Computed values

paraelectric barium aluminate, +2.4% biaxial strain parallel to (0001) by optPBE-vdW => atomic volume 16 Å³/atom [expt.: unstrained BaAl2O4 (P6322): volume = 14.82 Å³/atom (diffraction)]
Ag6Pd2Sn3Sb (space group #25) by hybrid DFT (HSE06) => atomic volume 22 Å³/atom
FePd4Ni4 (space group #139), +1.5% biaxial strain parallel to (110) by DFT (r2SCAN) => atomic volume 13 Å³/atom
La5Bi4Sb (space group #71) by DFT-PBEsol => atomic volume 35 Å³/atom
Be3Zn3S4Te2 (space group #156), -0.75% biaxial strain parallel to (0001) by hybrid DFT (HSE06) => atomic volume 20 Å³/atom
OsCoSn4 (space group #97) by DFT (r2SCAN) => atomic volume 19 Å³/atom
Ta2Co2AlAs (space group #25) by DFT-PBEsol => atomic volume 15 Å³/atom
In2Al2PAs3 (space group Cmm2), -3% biaxial strain in the (001) plane by PBEsol+D3(BJ) => atomic volume 23 Å³/atom
HfTa (space group #221) by DFT-PBEsol => atomic volume 19 Å³/atom
YCu2Si (space group Cmcm) by DFT-PBEsol => atomic volume 16 Å³/atom
Ta5Ga3 (space group #140), +0.8% biaxial strain parallel to (110) by DFT-PBEsol => atomic volume 17 Å³/atom
ferroelectric lithium niobate (space group #161) by hybrid DFT (HSE06) => atomic volume 11 Å³/atom [expt.: volume = 10.62 Å³/atom (293 K, diffraction)]